Simulation summary

compound & space group & system & theory & remark & result & experimental value \\
\hline
Mn3FeNi4 & P4/mmm & - & PBEsol+DMFT & - & highest long-lived on-site d-electron moment in the paramagnetic (PM) phase 3.450 μ_B; maximum instantaneous local moment of a d shell 3.621 μ_B & - \\
trigonal CsInBiH & P3m1 & - & r2SCAN+rVV10 & doubtful: the gap is so narrow that the bands may be inverted & CBM effective mass 0.03 m0 & - \\
orthorhombic C4H9NS3 & P212121 & - & MACE-MPA-0+D3(BJ) (machine-learned potential) & doubtful: it relaxed to a cell whose proportions differ from the given one's by over 8%; without LO-TO splitting & highest phonon wavenumber at q = 0 (without LO–TO splitting) 3249 cm⁻¹ & - \\
orthorhombic copper manganese tin sulfide & Aem2 & cell parameters taken from Cu2HgSnS4 & HSE06 hybrid DFT & - & largest local magnetic moment (spin contribution) 4.442 μ_B & Cu2MnSnS4 (I-42m): ordered moment = 4.28 μB (for Mn, at 2 K, by neutron diffraction, on a single crystal) \\
CdZn3SnO6 & R3m & - & WC & - & volume per atom 12.7 A^3/atom & - \\
orthorhombic TiNb5NiPt & Pmm2 & +1.5% (100) biaxial strain, out-of-plane dimension fixed & HSE06 hybrid DFT & - & density of states within about 0.2 eV of the Fermi energy 0.506 states/eV per atom; strain-induced change in total energy 10.86 meV per atom; mean in-plane stress σ_∥ (positive = tensile) 6.821 GPa & - \\
AgNiSn & F-43m & - & WC & - & E_f -0.03 eV/atom & - \\
trigonal Ga2Al4P5As & P3m1 & biaxial ε_∥ = -1.5%, (0001) plane & HSE06 hybrid DFT & - & calculated minimum vertical band gap 2.824 eV; median energy of optical excitations 5.730 eV; strain-induced change in total energy 6.252 meV per atom; mean in-plane stress σ_∥ (positive = tensile) -3.033 GPa & - \\
SnReF6 & R-3 & - & HSE06 hybrid DFT & - & CBM effective mass 1.99 m0 & - \\
tetragonal Mo4AlSn & I422 & - & r2SCAN+SOC & - & density of states within about 0.2 eV of the Fermi energy 0.840 states/eV per atom & - \\
monoclinic Cs2SiS3 & C2/m & +3% [100] uniaxial strain & EV93 & doubtful & harmonic average of the effective mass of holes over crystal directions 2.971 m0 & - \\
tetragonal VNbMoMn & P42/mmc & - & SevenNet-l3i5 (machine-learned potential) & without LO-TO splitting & highest phonon wavenumber at q = 0 (without LO–TO splitting) 241 cm⁻¹ & - \\
tetragonal V2MoAl & P42/mmc & - & MS-PBEl & - & density of states within about 0.2 eV of the Fermi energy 1.362 states/eV per atom & - \\
hexagonal Cr3Fe & P63/mmc & - & AM05 & - & calculated band-gap energy 0.00 eV & - \\
rhombohedral GeBr3 & R-3 & - & r2SCANh & - & calculated band-gap energy 3.81 eV & - \\
tetragonal ErCoC & P42/mmc & -1.6% [100] uniaxial strain & HSE06 hybrid DFT & - & density of states within about 0.2 eV of the Fermi energy 0.213 states/eV per atom; spin polarization near the Fermi level 22.05 %; largest local magnetic moment (spin contribution) 2.970 μ_B & - \\
orthorhombic RhPd5 & Cmmm & - & BLYP & - & density of states within about 0.2 eV of the Fermi energy 2.061 states/eV per atom & - \\
rhombohedral CaCuCl6 & R-3 & - & vdW-DF-C09 & doubtful: it includes the strain energy of another functional's geometry & E_f -1.21 eV/atom & - \\
tetragonal Ti3Ni5Al2 & P4/mmm & - & r2SCAN meta-GGA & doubtful & density of states within about 0.2 eV of the Fermi energy 0.908 states/eV per atom & - \\
Sn2Si5C & I-4 & +3.6% biaxial strain in the (001) plane & GFN1-xTB (tight binding) & - & volume per atom 20.7 A^3/atom & - \\
ScAuTe2 & R-3m & - & SG4 & - & E_f -0.53 eV/atom & - \\
orthorhombic SrMg2O3 & Immm & - & TM & - & CBM effective mass 0.39 m0 & - \\
rhombohedral TiSn2S6 & R-3 & - & rev-vdW-DF2 & - & E_f -0.75 eV/atom & - \\
CdGeO3 & R-3c & - & TM & - & CBM effective mass 0.19 m0 & - \\